First-principles data

compound	space group	system	method	result	measured
triclinic C14H12Br4	P-1, No. 2	-	rVV10	volume 12.1 Å³/atom	volume 12.28 Å³/atom (100 K, diffraction)
triclinic Sn2Te3	P1, No. 1	+1% biaxial strain in the (001) plane	hybrid DFT (HSE06)	volume 34.2 Å³/atom	-
HfAuNi4	F-43m	-	DFT-PBEsol	formation enthalpy -0.47 eV per atom	-
cubic Laves phase lanthanum dialuminide	Fd-3m, No. 227	-	SevenNet-l3i5 (machine-learned potential)	formation enthalpy -0.53 eV per atom	formation enthalpy -36 kcal/mol (298 K)